| Formula | Symmetry | System | lab value | Functional | Cell volume per atom [Å3/atom] |
|---|---|---|---|---|---|
| GaAl4P4Bi | R3m | - | - | DFT (PBEsol) | 22 |
| FePd4Ni4 | I4/mmm | +3% biaxial strain in the (110) plane | - | PET-OMat-S (machine-learned potential) | 13 |
| Pt2Ni3Al5 | P2/m | -1.2% uniaxial strain along [001] | - | DFT (PBEsol) | 13 |
| MgCdHg2Se4 | R3m | R3m order with 20% unlike pairs | - | DFT (r2SCAN) | 29 |
| B2 calcium oxide | - | at 2 GPa | CaO (Fm-3m) at ambient pressure: volume = 13.97 Å³/atom (293 K, diffraction) | rigid-ion Morse (force field) | 12 |
| BaTl2O4 | Cmcm | - | - | DFT (r2SCAN) | 16 |
| YAg7O12 | Im-3 | - | - | DFT (r2SCAN) | 12 |
| ZrTiN2 | C2 | -4.5% biaxial strain in the (010) plane | - | DFT (r2SCAN) | 10 |
| dinickel germanide | P-62m | -2% biaxial strain in the (0001) plane | - | PET-OMat-S (machine-learned potential) | 12 |
| Lu2Sc3Ga2N7 | I4mm | - | - | DFT (PBEsol) | 11 |
| AgZn5 | Cmmm | +2.4% biaxial strain in the (001) plane | - | PET-OMat-S (machine-learned potential) | 15 |
| PdNi5Te6Se2 | R3m | - | - | DFT (PBEsol) | 21 |
| Zr2TiWS8 | P-3m1 | - | - | r²SCAN+D3(BJ) | 20 |
| Pb3CdS3Se | R3m | - | - | PET-OMAD-S (machine-learned potential) | 25 |
| Zr2Ru3NiSi2Ge | Amm2 | - | - | DFT (r2SCAN) | 15 |
| B1 zinc sulfide | - | - | ZnS (10-layer polytype, P63mc): volume = 19.76 Å³/atom (diffraction) | DFT (PBEsol) | 16 |
| SnSe | I4/m | - | SnSe (Fm-3m): volume = 27.27 Å³/atom (diffraction) | PET-OMat-S (machine-learned potential) | 36 |
| MnAlGe | Pmmn | spins up-up-down-down | MnAlGe (P4/nmm): volume = 15.15 Å³/atom (diffraction) | DFT (PBEsol) | 14 |
| HfZr2TaSe8 | P2/m | +2.4% uniaxial strain along [100] | - | r²SCAN+D3(BJ) | 25 |
| TlGaSSe | P3m1 | +1.5% uniaxial strain along [1-100] | - | PET-OMat-S+D3(BJ) (machine-learned potential) | 26 |
| V4Mo3 | R-3m | - | - | DFT (r2SCAN) | 14 |
| Zn2SSe | I4_1/amd | - | - | DFT (r2SCAN) | 18 |
| Na3SiTe3 | C2/m | - | Na3SiTe3 (P21/c): volume = 30.87 Å³/atom (diffraction) | DFT (r2SCAN) | 31 |
| Y3Zn2Ga | P-3m1 | - | - | DFT (PBEsol) | 22 |